DFT results

Task: estimate the PBE result for orthorhombic SiAl in No. 65 (keeping the GeAl lattice).
Answer: electronic DOS in a window of about ±0.2 eV centered on the Fermi energy 0.468 states/eV per atom and average electron speed at the Fermi level 13.43 10⁵ m/s

Q: What does PBE give for HfTi4N5 in Immm (+2.4% shear strain between [010] and [001])?
A: The electronic DOS in a window of about ±0.2 eV centered on the Fermi energy is 0.419 states/eV per atom, the total energy per atom referenced to zero strain is 2.733 meV/atom and the shear stress τ is 3.616 GPa.

Q: What does PBE give for GdN in Fm-3m (at 12 GPa)?
A: The electronic DOS in a window of about ±0.2 eV centered on the Fermi energy is 0.058 states/eV per atom, the spin polarization near EF is 68.10 % and the largest single-site spin moment (m_max) is 7.122 μB.
In experiments on GdN (Fm-3m), the ordered moment is 7 μB (film, 79.4 nm, for Gd, SQUID saturation magnetisation).

Q: What does PBE give for NbW2 in I4/mmm (+0.8% biaxial strain in the (001) plane)?
A: The electronic DOS in a window of about ±0.2 eV centered on the Fermi energy is 0.418 states/eV per atom, the total energy per atom referenced to zero strain is 2.735 meV/atom and the direction-averaged in-plane stress σip (positive for tension) is 3.547 GPa.

Q: What does LDA give for tetragonal Cu2SSe in No. 99 (keeping the Fe2SSe lattice)?
A: The electronic DOS in a window of about ±0.2 eV centered on the Fermi energy is 0.638 states/eV per atom and the average electron speed at the Fermi level is 4.589 10⁵ m/s.

Task: estimate the r2SCAN+D3(BJ) result for trigonal GaIn2Se2S2 in No. 156 (under an applied pressure of 2 GPa).
Answer: electronic DOS in a window of about ±0.2 eV centered on the Fermi energy 0.446 states/eV per atom

Q: What does PBEsol give for rhombohedral CrAgSeTe in No. 160 (biaxial ε∥ = -3%, (0001) plane)?
A: The electronic DOS in a window of about ±0.2 eV centered on the Fermi energy is 0.458 states/eV per atom, the average electron speed at the Fermi level is 3.859 10⁵ m/s, the spin polarization near EF is 91.03 %, the largest single-site spin moment (m_max) is 2.898 μB, the total energy per atom referenced to zero strain is 8.499 meV/atom and the direction-averaged in-plane stress σip (positive for tension) is -1.365 GPa.

Q: What does PBE give for tetragonal NbHfSr2O6 in No. 123 (+1.5% uniaxial deformation along [110])?
A: The electronic DOS in a window of about ±0.2 eV centered on the Fermi energy is 0.275 states/eV per atom, the total energy per atom referenced to zero strain is 2.821 meV/atom and the axial stress under uniaxial loading (tensile positive) is 4.202 GPa.

Q: What does PBEsol give for a two-dimensional structure of NbS2 (ΔL/L0 = +3% along the in-plane direction orthogonal to a shortest lattice vector, other dimensions clamped)?
A: The electronic DOS in a window of about ±0.2 eV centered on the Fermi energy is 0.873 states/eV per atom, the total energy per atom referenced to zero strain is 9.234 meV/atom and the uniaxial stress as force per unit width (positive for tension) is 3.078 N/m.

Task: estimate the PBE result for tetragonal Cu2ZrHfSi4 in No. 99 (biaxial ε∥ = -2%, (001) plane).
Answer: electronic DOS in a window of about ±0.2 eV centered on the Fermi energy 0.369 states/eV per atom, total energy per atom referenced to zero strain 9.862 meV/atom and direction-averaged in-plane stress σip (positive for tension) -5.163 GPa

Q: What does PBE give for CdMnAsCl in R3m (+2% biaxial strain in the (10-10) plane) (remark: not the ground state)?
A: The electronic DOS in a window of about ±0.2 eV centered on the Fermi energy is 0.405 states/eV per atom, the average electron speed at the Fermi level is 2.750 10⁵ m/s, the spin polarization near EF is -43.22 %, the largest single-site spin moment (m_max) is 4.146 μB, the total energy per atom referenced to zero strain is 2.681 meV/atom and the direction-averaged in-plane stress σip (positive for tension) is 0.822 GPa.

Q: What does PBE give for Fe7Co in Im-3m (-3% uniaxial strain along [110])?
A: The electronic DOS in a window of about ±0.2 eV centered on the Fermi energy is 0.759 states/eV per atom, the spin polarization near EF is 24.71 %, the largest single-site spin moment (m_max) is 2.439 μB and the axial stress under uniaxial loading (tensile positive) is -6.941 GPa.

Task: estimate the PBEsol result for HfNbO4 in P-4m2.
Answer: electronic DOS in a window of about ±0.2 eV centered on the Fermi energy 0.649 states/eV per atom

Q: What does LDA+SOC give for WP2 in I4/mmm?
A: The electronic DOS in a window of about ±0.2 eV centered on the Fermi energy is 0.556 states/eV per atom and the average electron speed at the Fermi level is 6.620 10⁵ m/s.

Task: estimate the r2SCAN+rVV10 result for NbSe2 in R-3m.
Answer: electronic DOS in a window of about ±0.2 eV centered on the Fermi energy 0.561 states/eV per atom and average electron speed at the Fermi level 4.953 10⁵ m/s

Q: What does PBE give for rhombohedral Sb2MnFeO6 in No. 146 (remark: not the ground state)?
A: The electronic DOS in a window of about ±0.2 eV centered on the Fermi energy is 0.411 states/eV per atom and the largest single-site spin moment (m_max) is 3.502 μB.